We ran r2SCAN+U on Fe2TiO5 (Cmcm) and found that its formation enthalpy is -2.3 eV atom⁻¹. Experiment gives it a formation enthalpy of -1753.5 kJ/mol (pseudobrookite, 298 K).

We ran r2SCAN+rVV10 on LiInSiTe4 (P2221) and found that its magnetic moment is 0.0 Bohr magnetons per atom.

When the (11-20) surface of Os4GeSi3 (R-3m) is calculated with RPBE, the C adsorption energy (RPBE) is 2.06 eV.

We ran DFT-r2SCAN on tetragonal Ti3TaO3N (P4mm, No. 99) and found that its bulk modulus B0 is 225 GPa.

When tetragonal intermetallic HfNi12In2Ga13 (I-4m2, No. 119) is calculated with r2SCAN+rVV10, the bulk modulus B0 is 146 GPa.

When trigonal zinc beryllium fluoride (ZnBeF4) (P3121, No. 152) is calculated with a hybrid's calculation of manganese's light (HSE06 ΔSCF on r2SCAN+U's structure, scaled to measurement), the luminescence energy of divalent manganese is 2.4 eV.

When tetragonal sodium palladium nitride (Na2Pd2N) (P4/mmm, No. 123) is calculated with DFT-r2SCAN, the bulk modulus B0 is 89 GPa.

When In2P3N7 (Cmc21) is calculated with DFT-r2SCAN, the magnetic moment is 0.0 Bohr magnetons per atom.

We ran r2SCAN+rVV10 on the (100) surface plane of tetragonal ZnIn8Al6SiP16 (P-4, No. 81) (alternative termination) (remark: may be polar) and found that its surface energy is 1.0 J m-2.

When orthorhombic rhodium indium aluminum telluride (Rh3In5AlTe) (Fmm2, No. 42) is calculated with DFT-PBEsol, the average volume per atom is 20 Å³ per atom.

When Lu15In4NbN20 (R3m) is calculated with DFT-r2SCAN, the bulk modulus B0 is 193 GPa.

When Zr2(CN2)N2 (P21/c) is calculated with DFT-r2SCAN, the magnetic moment is 0.0 Bohr magnetons per atom.

We ran DFT-r2SCAN on the (131) surface plane of orthorhombic thorium iridium arsenide (ThIr2As) (Cmcm, No. 63) (remark: on (131), C next to Th, H to Ir and Th) and found that its DFT-r2SCAN reaction barrier for CH4 dissociation starting from the free molecule and clean surface is 0.57 eV, its DFT-r2SCAN reaction barrier for CH4 dissociation from the adsorbed molecular precursor is 0.85 eV, its energy of the CH4 dissociation transition state with the r2SCAN functional is 0.57 eV and its energy of dissociatively adsorbed CH4 with adjacent fragments, using the r²SCAN functional is 0.04 eV.

We ran G0W0 with spin-orbit coupling on orthorhombic W2TeSe3 (Cmce, No. 64) and found that its calculated band gap is 1.3 eV.

When NaTlF4 (P63mc) is calculated with DFT-r2SCAN, the formation enthalpy is -2.3 eV atom⁻¹.

When ZrTa2N4 (Cmcm) is calculated with DFT-r2SCAN, the crystal density is 10.80 g/cm^3, the signed distance to the hull of all other phases (positive above) is 34 meV per atom, the cohesive energy (E_coh) is 7.24 eV atom⁻¹ and the density of states at the Fermi level is 0.43 per eV per atom.